Q: What does PET-OMAD-S (machine-learned potential) give for CdPb4Se5 [I-4m2] (remark: without LO-TO splitting)?
A: The maximum zone-center phonon frequency (no LO-TO splitting) is 166 cm⁻¹.

Task: estimate the MACE-MPA-0 (machine-learned potential) result for AlAgO2 [P3m1, No. 156] (at the lattice parameters of AgGaO2) (remark: without LO-TO splitting).
Answer: maximum zone-center phonon frequency (no LO-TO splitting) 844 cm⁻¹
Measurements on unstrained AlAgO2 (3-layer polytype, R-3m) find a highest zone-centre phonon of 711 cm⁻¹ (powder, Raman).